When LaVO4 (P21/c) is calculated with r2SCANh, the atomic volume is 14 Å3/atom. In the lab, it shows a volume of 13.91 Å³/atom (diffraction).
When zircon-type holmium phosphate is calculated with BEEF-vdW, the atomic volume is 12 Å3/atom. As measured, it has a volume of 11.86 Å³/atom (diffraction).
We ran HSE06+D3 on green phase Er211 and found that its atomic volume is 13 Å3/atom. In experiments on BaEr2CuO5 (Pnma), the volume is 13.53 Å³/atom (diffraction).
We ran r2SCAN+D3 on spinel manganese thiochromite (Fd-3m) (remark: D3 may have made this false) and found that its atomic volume is 18 Å3/atom. As measured, MnCr2S4 (Fd-3m) has a volume of 18.45 Å³/atom (diffraction).